Calculated properties

| crystal | space group | case | method | remark | result | experiment |
|---|---|---|---|---|---|---|
| trigonal CaMg₂AsBi | P3m1, no. 156 | - | PET-MAD-S 1.6 (machine-learned potential) | - | atomic volume 26.6 Å^3/atom | - |
| orthorhombic Ni₅Al₃ | Cmmm, no. 65 | - | OFR2 | - | atomic volume 11.3 Å^3/atom | - |
| monoclinic Ni₂TaPO₇ | Cm, no. 8 | - | r²SCAN | not the ground state; doubtful | CBM effective mass 2.27 mₑ | - |
| V6Nb | R-3 | on the lattice of Ta6Nb | HSEsol | - | theoretical energy band gap 0.00 eV | - |
| cubic ZnTe | - | +1.2% [110] uniaxial strain | LDA+SOC | - | theoretical min. direct gap 0.705 eV | unstrained ZnTe (cubic, F-43m): band gap 2.26 eV (300 K) |
| Na2LiGaI4 | I4/mmm | - | PET-OMat-S (machine-learned potential) | doubtful: the cell and its end members may not have kept one structure | energy of mixing ΔE_mix (reference states: Na₃GaI₄ and Li₃GaI₄, both in space group I4/mmm) 2.696 meV per atom | - |
| monoclinic RbK₂InCl₄ | P2/m, no. 10 | - | HSE | - | cell length a 7.887 angstrom; lattice constant b 4.560 angstrom; c-axis length 7.928 angstrom; density 2.594 g cm⁻³; average nearest-neighbor distance 3.198 angstrom; interaxial angle β in the conventional cell 109.3 degrees | - |
| ZnO2 | Pa-3 | -3% biaxial strain in the (001) plane | SCAN | - | theoretical energy band gap 2.77 eV | ZnO2 (Pa-3): band gap 4.5 eV (nanostructure, optical measurement) |
| tetragonal Ag₂CdGeTe₄ | I4̄2m, no. 121 | - | DFT-LDA | - | C44 18.57 GPa; largest normal-mode wavenumber at the simulation cell's Brillouin-zone center 223.3 cm^-1; ν_H 0.386; longitudinal acoustic velocity (polycrystalline average) 3.359 km s⁻¹; transverse acoustic velocity v_T in polycrystalline form 1.450 km s⁻¹; Debye temperature (elastic) 155.4 K | - |
| Na3LiSe2 | P-4m2 | - | SevenNet-l3i5+D3(BJ) (machine-learned potential) | - | Hill shear modulus 14.34 GPa; VRH Young's modulus 36.68 GPa; C11 48.10 GPa; C12 18.22 GPa; C13 16.90 GPa; C33 48.11 GPa | - |
| monoclinic Cu₂Al₂SeSTe₂ | C2, no. 5 | +1.5% [010] uniaxial strain | DFT-LDA | - | theoretical energy band gap 0.69 eV | - |
| cubic AlN | Fm3̄m, no. 225 | - | PBEsol+D3(BJ) | doubtful: it includes the strain energy of another functional's geometry | E − E_WZ 49.84 meV per atom | - |